Computed values

* tetragonal Cs4Sr4P2BiAs (I4mm): PET-OMat-S (machine-learned potential) cell volume per atom 43.4 Å³ per atom
* cotunnite HfO2 (Pnma), -2.4% biaxial strain in the (001) plane: MS-B86bl cell volume per atom 9.6 Å³ per atom; vs measured: unstrained HfO2 (P21/c): volume 11.53 Å³/atom (diffraction)